Within hybrid DFT (HSE06), Hf2S in P63/mmc, hexagonal (+2.4% biaxial (10-10) strain at constant perpendicular cell length) (remark: doubtful) is found to have a density of states within about 0.2 eV of the Fermi level of 0.389 states/eV per atom.

HfN4Ta2V in P4mm, tetragonal (using the Ta2NbVN4 cell parameters) was studied in DFT (r2SCAN), where its density of states within about 0.2 eV of the Fermi level equals 0.433 states/eV per atom.

Within MACE-MPA-0 (machine-learned potential), Mg3Ni2Pd4Sb3 in Imm2, orthorhombic is found to have a shear modulus (Hill average) of 27.09 GPa, a Young's modulus (Hill average) of 74.91 GPa, a highest zone-centre vibration of the computed cell of 238.8 cm⁻¹, an energy of mixing from MgPd2Sb and MgNi2Sb in the Fm-3m structure of 19.09 meV/atom, a Poisson's ratio (Hill average) of 0.382 and a longitudinal speed of sound in a polycrystal of 4.166 km/s.

AlCdGaNa2S8Zn3 in P1, triclinic was studied in DFT-PBEsol, where its lowest optical phonon at the zone centre (negative if imaginary) equals 53.43 cm⁻¹, its mean electronic relative permittivity equals 5.201 and its long-wavelength refractive index (mean over directions) equals 2.280.

Br6Cs2HgSn in R-3, rhombohedral was studied in evGW0@r²SCAN, where its calculated smallest direct gap equals 2.176 eV.

Within HSEsol+SOC, BaBi2In4 in C2/m, monoclinic is found to have a calculated band gap of 0.0 eV.

Experiment gives unstrained Si2Ti (Fddd) a volume of 14.14 Å³/atom (diffraction). Within MACE-MPA-0 (machine-learned potential), C54 Si2Ti in Fddd, orthorhombic ([100] axis strained uniaxially by +2.4%) is found to have a volume of 14 Å³/atom.

Within DFT (r2SCAN), LaYSc2Au4In4 in C2/m (remark: without LO-TO splitting) is found to have a top optical phonon of 206 cm-1.

rhombohedral AlLaO3 was studied in DFT-PBEsol (remark: without LO-TO splitting), where its top optical phonon equals 752 cm-1.

SeTa2 in P4/nmm, tetragonal was studied in rVV10, where its lowest optical phonon at the zone centre (negative if imaginary) equals 43.45 cm⁻¹.

Within DFT-PBEsol, LaPdSn in P-62m, hexagonal (uniaxially strained by +4.5% along [11-20], zero transverse strain) is found to have a calculated band gap of 0.0 eV.

AuPd3W2 in Pmm2, orthorhombic was studied in r²SCAN+SOC, where its volume equals 15 Å³/atom.